Formula, Symmetry, Theory, Remark, Result, expt.
V5O6, No. 2, "r2SCAN linear response, Monte Carlo", -, Néel temperature by linear response 469 K, -
Ti3PdAl2, R-3m, r2SCAN meta-GGA, the magnetic order is undecided, net magnetic moment 0.0 μB/atom, -
lithium iron orthosilicate, No. 24, r2SCAN+U, -, largest atomic moment 3.34 μB; magnetisation 0.00 T; lead of parallel spins over the best other order -3 meV per magnetic atom, -
AlFe2, No. 164, r2SCAN meta-GGA, -, volume 12 Å³/atom, -
Fe2NiMgTe4, No. 121, r2SCAN meta-GGA, -, density 5.29 g/cm³; cohesive energy 3.30 eV/atom; states at Fermi level 0.15 per eV per atom, -
mercury oxide, No. 138, HSE06 hybrid DFT, -, calculated least direct gap 2.55 eV, -
MgGd2Ge2, No. 127, r2SCAN meta-GGA, -, volume 23 Å³/atom, volume = 22.77 Å³/atom (diffraction)
lutetium oxide chloride, No. 129, HSE06 hybrid DFT, -, formation energy -3.1 eV/atom, LuOCl (phase not stated): formation enthalpy = -227 kcal/mol (298 K)